Computed values

Rh$_6$Sn$_5$B$_2$ [P$\bar{6}$2m] was studied in DFT (r2SCAN), where its net magnetization equals 0.0 Bohr magnetons per atom. Sr3Ge2Sb4 [Cc] was studied in r2SCANh, where its V/N equals 33 A^3/atom. Li$_{15}$GdCO$_7$ [Cm] was studied in DFT (r2SCAN) (remark: the magnetic order is undecided), where its net magnetization equals 0.3 Bohr magnetons per atom. In$_3$BO$_3$ [P6$_3$/m] was studied in DFT (r2SCAN), where its formation energy equals -1.5 eV/atom. Ba$_3$HfO$_5$ [I$\bar{4}$2m] was studied in DFT (r2SCAN), where its net magnetization equals 0.0 Bohr magnetons per atom. Within DFT (r2SCAN), a MgZn2-type KAu$_2$(10$\bar{1}$2) slab is found to have an electron work function of 2.3 eV. Within DFT (r2SCAN), cubic perovskite BaTiO$_3$ is found to have a theoretical density of 6.08 g/cm3, a formation energy ΔE$_{cp}$ relative to the most competing phases of 9 meV/atom and a cohesive energy per atom of 6.43 eV/atom. Experimentally, it has a density of 6.017 g/cm³ (cubic, above 393 K). TiMoSiO$_4$(PO$_4$)$_2$ [P$\bar{1}$] was studied in r2SCAN+U+rVV10, where its theoretical density equals 3.10 g/cm3. Within r2SCAN+rVV10, Nb2WMoO11 [P21/m] is found to have a theoretical density of 5.46 g/cm3 and a cohesive energy per atom of 6.45 eV/atom. Within an estimate of Ce³⁺'s light (PBEsol ΔSCF and a learned potential's force constants, scaled to measurement), Rb$_2$GdLuO$_4$ [P2/m] is found to have an estimated Ce³⁺ 5d–4f photoluminescence (PL) energy of 2.05 eV. Ru3Sb [P63/mmc] was studied in DFT (r2SCAN), where its net magnetization equals 0.4 Bohr magnetons per atom. CaCu$_3$O$_4$ [Pm$\bar{3}$n] was studied in r2SCAN+U, quasi-harmonic to first order, where its orientation-averaged CLTE at 300 K calculated with r²SCAN+U equals 8.6 ×10⁻⁶ K⁻¹, its r2SCAN+U mean CLTE, 300 K to 1000 K equals 10.2 ×10⁻⁶ K⁻¹, its Grüneisen γ (r²SCAN+U, 300 K) equals 1.34 and its product of volumetric thermal expansion coefficient and isothermal bulk modulus at 300 K (r2SCAN+U) equals 4.15 MPa/K. Within r2SCAN+rVV10, Ag2Te2S [C2/m] is found to have a V/N of 27 A^3/atom. Y$_5$HfN$_6$ [C2/m] was studied in DFT (r2SCAN), where its formation energy equals -2.0 eV/atom. Within HSEsol, Mg$_2$ZnO$_3$ [Pnma] is found to have a calculated direct band gap of 4.48 eV, a theoretical density of 4.86 g/cm3 and a formation energy ΔE$_{cp}$ relative to the most competing phases of 30 meV/atom. Within r2SCAN+rVV10, PKU-5 (Al4B6O15) is found to have a formation energy ΔE$_{cp}$ relative to the most competing phases of 30 meV/atom and a cohesive energy per atom of 6.69 eV/atom.